Simulation summary

L10 NiFe in P4/mmm; DFT-PBEsol; mean atomic volume 10.8 A^3/atom; vs expt.: volume = 11.49 Å³/atom (diffraction)
SnBiSbTe4 in R3m, neutral Te-on-Bi antisite, 28-atom cell, from the pure elements; PET-MAD-S 1.6 (machine-learned potential) (remark: doubtful: it includes the strain energy of another functional's geometry); formation enthalpy 1.27 eV
β-BiI in C2/m, point defect Se_I (site 2 of 2), 1/12 substitution; PBE+D3(BJ) (remark: doubtful); total magnetic moment per cell 0.214 μ_B; highest spin magnetic moment among all atomic sites 0.031 μ_B
monoclinic HfSnS3Se in Cm, 2D form, 1-layer-thick film; vdW-DF-cx (remark: doubtful); ionization potential 6.33 eV
fcc Ca; DFT-PBEsol; unit-cell parameter a 5.455 Å; crystal density 1.640 g/cm3; mean nearest-neighbour distance 3.857 Å; min. internuclear distance 3.857 Å; vs expt.: a = 5.56 Å (fcc, X-ray diffraction), density = 1.52 g/cm³ (initial density of shock samples)
half-Heusler ScNiSb in F-43m, neutral Sc-on-Ni antisite, 24-atom cell, from the pure elements; DFT-PBEsol; formation enthalpy 4.43 eV
Si2GeC in P-4m2; PET-OMat-S (machine-learned potential) (remark: doubtful: the cell and its end members may not have kept one structure); ΔH_mix relative to SiGe (F-43m) and SiC (F-43m) 405.9 meV per atom
(001)-oriented cubic SnS2 surface in Fd-3m, 10.5 Å thin film; revPBE+D3; electron affinity (EA) 4.86 eV; vs expt.: SnS2 (2H polytype, hexagonal layered, P-3m1): electron affinity = 4.16 eV (single crystal, (001) face, 300 K, IPES and XPS secondary electron cut-off)
InAl2P3 in Imm2, neutral Al-on-P antisite (next to 2 Al and 2 In), 30-atom cell; DFT-PBEsol; mean outward displacement of first-shell atoms from the defect site 0.107 Å; displacement d_max of the most displaced host atom 0.230 Å
Rh, film with its surfaces parallel to the (110) planes, around 13 angstroms thick, outermost rhodium swapped out for nickel; DFT-PBEsol; mean nearest-neighbour distance 2.546 Å; distance between the outermost atomic planes 11.51 Å; nearest-neighbor distance between a substituted site and the rest of the film 2.442 Å
monoclinic Mg5ZnO6 in C2/m; DFT-PBE; computed minimum vertical band gap 3.779 eV
monoclinic AlB4Sb5 in Cm, point defect P_Sb (site 2 of 5), 1/15 substitution; DFT-PBE; mean density of states in a window of roughly ±0.4 eV centred on E_F 0.135 states/eV per atom